DFT results

r²SCAN predicts that Bi3InO6 (Cmc21) has a ρ of 8.70 g/cm³, a signed distance to the hull of all other phases (positive above) of 85 meV/atom and a crystal binding energy relative to isolated atoms of 3.97 eV/atom.
r2SCAN+U, scaled to measurement predicts that CaYBiSe4 (Pnma) (ion: Mn2+) has a Mn²⁺ emission energy (r2SCAN+U) of 2.039 eV.
r²SCAN gives LiCu2Ge (Fm-3m) a modulus of elasticity in shear of 45 GPa and a Young's modulus of elasticity of 118 GPa.
rev-vdW-DF2 gives the (1 0 1) surface of NbTe3 (P2_1/m) a workfunction of 4.6 eV.
r²SCAN predicts that the (21-30) surface of UPd2Al3 (P6/mmm) has a surface formation energy of 1.7 J m-2.
r²SCAN gives TaON (P2_1/c) (no spin) a ρ of 8.98 g/cm³ and a crystal binding energy relative to isolated atoms of 7.28 eV/atom.
r²SCAN predicts that Sn6SiO8 (P2_1) has a ρ of 5.06 g/cm³, a signed distance to the hull of all other phases (positive above) of 38 meV/atom and a crystal binding energy relative to isolated atoms of 4.82 eV/atom.
MS2 gives ScNbNi6 (P6_3/mmc) a formation energy per atom of -0.3 eV/atom.
HSE06 gives CuAlTeSe (Cc) a calculated smallest direct gap of 2.18 eV, a calculated band-gap energy (incl. SOC) of 2.07 eV, a ρ of 5.00 g/cm³ and a signed distance to the hull of all other phases (positive above) of 16 meV/atom.
r²SCAN gives the (3 1 0) surface of LaNi2In2 (C2/m) (remark: on (310), O next to In and La, H to La and Ni) a final-state energy for H2O dissociation onto adjacent sites (r2SCAN) of -1.62 eV.
the study of adsorption in HSE06 (starting from r2SCAN's structures) predicts that the (0001) surface of Hf4AlC3 (P6_3/mmc) has an oxygen adsorption energy calculated with the HSE06 hybrid functional of -3.592 eV.
r2SCAN+rVV10 gives the (1 0 1) surface of GdHCl2 (P2_1/m) (remark: perhaps lowered by a distortion) a surface formation energy of 0.2 J m-2.
HSE06 predicts that Sc6IrO12 (R-3) has a calculated smallest direct gap of 2.13 eV.
r²SCAN predicts that K2CuP4O12 (P21/c) has an atomic volume of 16 A^3/atom. Experiment gives K2CuP4O12 (Cc) a volume of 13.70 Å³/atom (diffraction).
r²SCAN predicts that the (011) surface of ErFeIr (Imma) has a surface formation energy of 2.1 J m-2.
HSE06 gives Sc2TeO6 (P4_2/mnm) a calculated smallest direct gap of 4.35 eV and a calculated band-gap energy (incl. SOC) of 4.35 eV.